MgInAlO4 (Imma), uniaxial [001] strain of +2% by GGA-PBEsol → V/N 11.2 A^3/atom
A15 V3Sn (Pm-3n) by PET-OMat-S (machine-learned potential) → V/N 15.3 A^3/atom; vs experiment: volume = 15.35 Å³/atom (diffraction)
Ca6O4SeS (P-3m1) by RPBE (remark: doubtful: it includes the strain energy of another functional's geometry) → formation energy -2.36 eV per atom
ordered Ni2Ge0.5Si0.5 (P-6m2), external pressure of 2.5 GPa by GGA-PBEsol → volume change -1.144 %